{"compound": "ZrFeCo4", "space_group": "F-43m", "method": "r2SCAN meta-GGA", "computed bandgap energy [eV]": 0.00}
{"compound": "ZrS3 (zirconium trisulfide)", "space_group": "#11", "system": "[100] axis strained uniaxially by +2%", "experiment": "unstrained ZrS3 (P21/m): band gap = 2.0 eV (roughly, at an unstated temperature)", "method": "LDA (VWN)", "computed bandgap energy [eV]": 0.95}
{"compound": "AgSiP", "space_group": "#160", "method": "DD-r²SCANH", "computed bandgap energy [eV]": 1.36}
{"compound": "InGaAl3Sb5", "space_group": "Imm2", "method": "r2SCAN meta-GGA", "computed bandgap energy [eV]": 0.96}
{"compound": "Zn2Hg3CdS6", "space_group": "#156", "method": "DFT (PBEsol)", "computed bandgap energy [eV]": 0.20}
{"compound": "Nb2Mg3O8", "space_group": "#12", "system": "[001] axis strained uniaxially by -3%", "method": "MVS", "computed bandgap energy [eV]": 5.16}
{"compound": "MgTiO3", "space_group": "R3c", "system": "on the lattice of MgSnO3", "experiment": "unstrained MgTiO3 (R-3): band gap = 3.7 eV (298 K)", "method": "PBEsol+DMFT", "computed bandgap energy [eV]": 4.64}
{"compound": "Zr3N2O3", "space_group": "#63", "method": "vdW-DF3-opt2", "computed bandgap energy [eV]": 2.78}
{"compound": "TiHf2Se3S3", "space_group": "#1", "system": "at 4.5 gigapascals", "method": "HSE06+D3(BJ)", "computed bandgap energy [eV]": 0.22}
{"compound": "BiAgF4", "space_group": "#123", "method": "r2SCAN meta-GGA", "computed bandgap energy [eV]": 2.41}
{"compound": "PdCaF6", "space_group": "#225", "method": "LC-ωPBE", "computed bandgap energy [eV]": 10.20}
{"compound": "CdZn3S4", "space_group": "#186", "experiment": "Cd0.25Zn0.75S (alloy, P63mc): band gap = 3.2 eV (film, optical absorption)", "method": "BLYP", "computed bandgap energy [eV]": 1.84}
{"compound": "orthorhombic IrV", "method": "HSE12s", "computed bandgap energy [eV]": 0.00}
{"compound": "Cu2GeS2Te", "space_group": "#44", "method": "HSE12s", "computed bandgap energy [eV]": 1.14}
{"compound": "Ga2BP3", "space_group": "#156", "system": "[0001] axis strained uniaxially by -2.4%", "method": "evGW0@r²SCAN", "computed bandgap energy [eV]": 1.73}
{"compound": "GaNaFr2F6", "space_group": "#225", "method": "HSE06 hybrid DFT", "computed bandgap energy [eV]": 7.75}
{"compound": "thortveitite-type indium disilicate", "system": "[010] axis strained uniaxially by -0.8%", "method": "HSE06 hybrid DFT", "computed bandgap energy [eV]": 4.74}
{"compound": "Au3Na3H4F2", "space_group": "#8", "method": "r2SCAN meta-GGA", "computed bandgap energy [eV]": 2.66}
{"compound": "chalcopyrite CuBSe2", "system": "under uniaxial strain of +3% in the [110] direction, other dimensions fixed", "method": "RS-DDH", "computed bandgap energy [eV]": 2.26}
{"compound": "hexagonal chromium disilicide", "experiment": "band gap = 0.3 eV (approximate)", "method": "HSE06 hybrid DFT", "computed bandgap energy [eV]": 1.23}
{"compound": "K3Sc3Se2STe3", "space_group": "Cm", "system": "+1.6% uniaxial strain along [100], other dimensions held", "method": "r2SCAN meta-GGA", "computed bandgap energy [eV]": 1.19}
{"compound": "SnHfTe4", "space_group": "#156", "method": "HSE12+SOC", "computed bandgap energy [eV]": 0.00}
{"compound": "In2CuAuO4", "space_group": "#187", "method": "HSE06 hybrid DFT", "computed bandgap energy [eV]": 1.32}
{"compound": "CdPb3S2Se2", "space_group": "#160", "system": "under uniaxial strain of -4.5% in the [11-20] direction, other dimensions fixed", "method": "r²SCANh+SOC", "computed bandgap energy [eV]": 0.44}
{"compound": "TlSr2NaCl6", "space_group": "#146", "method": "HSE06 hybrid DFT", "computed bandgap energy [eV]": 5.41}
{"compound": "NiMoP2", "space_group": "P63/mmc", "method": "DFT (PBEsol)", "computed bandgap energy [eV]": 0.00}
{"compound": "Sr2Mg2SiGe", "space_group": "P4mm", "system": "-1.5% uniaxial strain along [110]", "method": "WC", "computed bandgap energy [eV]": 0.00}
{"compound": "GaZr2N", "space_group": "#12", "method": "r2SCAN meta-GGA", "computed bandgap energy [eV]": 0.00}
{"compound": "CdAuCs2I", "space_group": "#129", "system": "at 6 gigapascals", "method": "HSEsol+SOC", "computed bandgap energy [eV]": 0.00}
{"compound": "Al4Ga3La", "space_group": "#123", "method": "DFT-LDA", "computed bandgap energy [eV]": 0.00}
{"compound": "HgPb4STe4", "space_group": "#160", "method": "HSE06 hybrid DFT", "computed bandgap energy [eV]": 0.51}
{"compound": "LaSeO3F", "space_group": "#2", "system": "[001] axis strained uniaxially by -1.5%", "method": "M08-SO", "computed bandgap energy [eV]": 8.08}